DFT results

With PBE, we obtain for CdO₄Zn₃ in P3m1 a calculated band gap of 0.2 eV. In the lab, CdO4Zn3 (alloy, P63mc) shows a band gap of 2.46 eV (film, near-band-edge luminescence).